Calculated properties

## rhombohedral Hg$_2$PBr [R3m]
PET-MAD-S 1.6 (machine-learned potential) results
G$_{Hill}$: 11.33 GPa
Hill-averaged Young's modulus: 30.47 GPa
second-order elastic constant C$_{11}$: 66.49 GPa
second-order elastic constant C$_{12}$: 36.34 GPa
second-order elastic constant C$_{13}$: 12.12 GPa
second-order elastic constant C$_{33}$: 50.27 GPa

## HfMoS3 [P21/m]
MACE-MPA-0 (machine-learned potential) results
remark: without LO-TO splitting
highest-frequency Γ mode without LO–TO splitting: 421 cm⁻¹

## orthorhombic Zn$_5$SSe$_2$Te$_2$ [Imm2], -2.4% uniaxial strain along [100], other dimensions held
LDA results
harmonic average of the effective mass of holes over crystal directions: 0.197 m_0

## tetragonal MgAl$_2$O$_4$ [I4/mmm]
r²SCAN results
ρ: 3.448 g/cm^3
avg. NN distance r$_{NN}$: 1.752 Å
unit cell dimension a: 3.701 Å
c lattice constant: 10.01 Å
first-shell ⟨d⟩ at the Al site: 1.678 Å
expt.: MgAl2O4 (spinel, Fd-3m): density = 3.6 g/cm³ (298 K)

## cubic InN [F$\bar{4}$3m]
PBE results
volume per atom: 16.1 A^3/atom
expt.: InN (P63mc): volume = 15.39 Å³/atom (diffraction)

## InGa2AlO6 [Cm], -0.8% biaxial strain in the (001) plane
PBE results
d$_{max}$ from Al to its first coordination shell: 1.853 Å
strain perpendicular to the (001) plane: 0.630 %

## Na2NiInF7 [Imma]
PBE+U results
E$_f$: -2.80 eV per atom

## monoclinic Ag$_2$AuSn [Pm]
PBE results
remark: doubtful: it includes the strain energy of another functional's geometry
E$_f$: -0.03 eV per atom

## Zr3SnO8 [C2/m]
r²SCAN results
calculated band gap: 3.16 eV

## monoclinic GeHf$_5$N$_8$ [Pm]
PBE results
remark: without LO-TO splitting
highest-frequency Γ mode without LO–TO splitting: 852 cm⁻¹

## hexagonal Pd$_3$Ni$_3$GeSi$_2$ [P$\bar{6}$], +1.5% biaxial strain in the (0001) plane
SCAN results
calculated band gap: 0.00 eV

## hexagonal BSbO$_4$ [P6$_4$22]
HSEsol results
calculated minimum vertical band gap: 3.858 eV

## tetragonal Nb$_3$RuCN$_2$ [I4mm], at 2 GPa
PBE results
volume per atom: 11.8 A^3/atom

## rhombohedral K$_3$Au$_3$Sb$_2$ [R$\bar{3}$m], -1.5% uniaxial strain along [0001]
PET-OMat-S (machine-learned potential) results
remark: without LO-TO splitting
highest-frequency Γ mode without LO–TO splitting: 182 cm⁻¹

## hexagonal Na$_2$AgSn [P6$_3$/mmc], +0.75% uniaxial strain along [0001]
PBEsol results
DOS near E$_F$ (about ±0.2 eV): 0.555 states/eV per atom

## hexagonal HfAgSn [P$\bar{6}$2m]
optB86b-vdW results
remark: doubtful: it includes the strain energy of another functional's geometry
E$_f$: -0.11 eV per atom

## orthorhombic GaAlBN$_3$ [Cmcm]
rev-vdW-DF2 results
conduction-band effective mass: 0.38 m_0

## hexagonal HfN [P6$_3$/mmc], on the lattice of NbN
PBE results
DOS near E$_F$ (about ±0.2 eV): 0.298 states/eV per atom
average Fermi velocity: 5.353 10⁵ m/s

## cubic GaAl$_3$N$_4$ [P$\bar{4}$3m]
PBE results
wavenumber of the lowest-lying optical phonon at the Brillouin zone centre (negative if imaginary): 241.6 cm⁻¹

## tetragonal Zn$_2$SSe [P$\bar{4}$m2]
LDA (VWN) results
calculated minimum vertical band gap: 1.230 eV

## orthorhombic Pd$_2$GeSi [Pmn2$_1$], +2% biaxial strain in the (100) plane
PBEsol results
d$_{max}$ from Si to its first coordination shell: 2.854 Å
strain perpendicular to the (100) plane: -3.337 %

## PbZnTe2 [P3m1]
HSE06@PBE results
calculated minimum vertical band gap: 1.786 eV

## PtAgCuAl [F-43m]
MS2 results
calculated band gap: 0.00 eV

## SnBi$_2$Te$_4$, 2D sheet, on the lattice of GeBi2Te4
HSE06@PBE results
calculated minimum vertical band gap: 1.230 eV

## MnN2O6 [Pa-3]
PBEsol results
unit cell dimension a: 7.638 Å
ρ: 2.667 g/cm^3
avg. NN distance r$_{NN}$: 1.358 Å
expt.: a = 7.527 Å (diffraction); MnN2O6 (phase not stated): density = 2.2 g/cm³

## WMo$_2$S$_6$, 2D sheet, +1.6% biaxial strain in its plane
rev-vdW-DF2 results
strain energy: 8.054 meV/atom
average in-plane stress (tensile positive): 2.689 N/m

## In3GaSe3S, sheet
LDA results
CBM depth below vacuum: 4.86 eV

## trigonal InGaAlN$_3$ [P3m1]
PBE results
volume per atom: 12.9 A^3/atom

## MgZnO2 [Cm], -2% biaxial strain in the (001) plane
PBEsol results
calculated minimum vertical band gap: 1.669 eV
expt.: MgZnO2 (alloy, P63mc): band gap = 4.5 eV (film)

## orthorhombic CuInSSe [I2$_1$2$_1$2$_1$], -4.5% biaxial strain in the (001) plane, other dimensions held
PBE results
calculated minimum vertical band gap: 0.204 eV
expt.: unstrained CuInSSe (I-42d): band gap = 1.25 eV (powder, diffuse reflectance)

## InGaAl2O6 [R3]
LDA results
calculated band gap: 2.98 eV

## orthorhombic Al$_6$PNAs$_4$ [Pmm2]
GFN1-xTB (tight binding) results
volume per atom: 19.6 A^3/atom